When rhombohedral HfSe2 in R-3m (at 2 GPa) is calculated with revPBE0, the calculated smallest direct gap is 2.871 eV. In the lab, HfSe2 (1T, P-3m1) at ambient pressure shows a smallest direct gap of 2.02 eV (reflectivity).
We ran HSE06 on Rb2Li2ZrTe4 in C222 and found that its calculated energy band gap is 2.35 eV.
We ran PET-OMAD-S (machine-learned potential) on orthorhombic In2B4N3P3 in C222 (remark: without LO-TO splitting) and found that its highest phonon wavenumber at q = 0 (without LO–TO splitting) is 1015 1/cm.
When inverse Heusler Ti2CoAl is calculated with r²SCAN (remark: doubtful), the formation enthalpy is -0.29 eV/atom.
When Bi4SOSe2Cl4 in Cm (+4.5% uniaxial strain along [001]) is calculated with r2SCAN+D3(BJ), the unit-cell parameter a is 22.69 Å, the lattice constant b is 3.924 Å, the c-axis length is 7.871 Å, the density is 5.911 g/cc, the average nearest-neighbor distance is 2.596 Å and the shortest Bi–neighbor distance in the first coordination shell is 2.176 Å.
When monoclinic Ag2HfCl2Br4 in C2/m is calculated with PBEsol, the static dielectric constant κ is 10.2.
When Y2Ag2Ga in Cmmm is calculated with r2SCAN+rVV10, the atomic volume is 21.9 A^3/atom.
We ran r²SCAN on Heusler NbCo2Al in Fm-3m (+1.5% shear strain between [001] and [110]) (remark: without LO-TO splitting) and found that its highest phonon wavenumber at q = 0 (without LO–TO splitting) is 331 1/cm.
When tetragonal Zr3Pd4As4 in I-42m is calculated with rev-vdW-DF2, the atomic volume is 20.6 A^3/atom.
We ran MACE-MPA-0 (machine-learned potential) on monoclinic La2CoRh2Ni in C2/m (-0.8% uniaxial strain along [010]) and found that its atomic volume is 17.9 A^3/atom.
We ran PBEsol on hexagonal Ta2NiAl3 in P63/mmc and found that its C33 is 364.4 GPa, its C44 is 122.6 GPa, its isotropic Poisson ratio (VRH) is 0.218, its longitudinal sound velocity vl (polycrystalline) is 6.011 km/s, its polycrystalline shear wave velocity is 3.612 km/s and its Debye characteristic temperature from elastic data is 488.3 K.
We ran HSE06 on BeZn3O4 in I-42m (at 2.5 GPa) and found that its atomic volume is 10.2 A^3/atom.
When K2AcLaTe4 in P2/m is calculated with r²SCAN (remark: doubtful), the electron effective mass m* is 0.57 m_e.
We ran HSE06 on rhombohedral Zr2CO in R-3m and found that its bulk modulus is 214 GPa.
When monoclinic Sc2InN3 in P21/m is calculated with r²SCAN, the formation enthalpy is -1.43 eV/atom.
When hexagonal TaWS4 in P-6m2 is calculated with rVV10, the bulk modulus is 59 GPa.
We ran PBEsol on PtPd2Cd in P4/mmm and found that its bulk modulus is 186 GPa.
We ran mBEEF on tetragonal Ca2SnGeP4 in I-4 and found that its formation enthalpy is -0.57 eV/atom.
We ran r²SCAN on orthorhombic Sr3Mg3N2Sb2 in Fmmm and found that its density is 4.530 g/cc, its average nearest-neighbor distance is 2.546 Å, its unit-cell parameter a is 8.790 Å, its lattice constant b is 9.707 Å, its c-axis length is 10.44 Å and its Sr–neighbour distance averaged over the 2 closest atoms is 2.621 Å.
When rhombohedral LuScCS in R3m is calculated with HSE12s (remark: doubtful), the calculated smallest direct gap is 1.052 eV.
When V2Ni in Fmmm is calculated with PBEsol, the atomic volume is 11.9 A^3/atom.
When monoclinic SrSeF6 in C2/m is calculated with HSE06, the calculated energy band gap is 5.98 eV.
We ran LDA on CdZnO2 in I41/amd and found that its density of states within about 0.2 eV of the Fermi energy is 0.139 states/eV per atom.
We ran LDA on monoclinic Sr2TaNbO7 in Cm (remark: doubtful: it includes the strain energy of another functional's geometry) and found that its formation enthalpy is -3.26 eV/atom.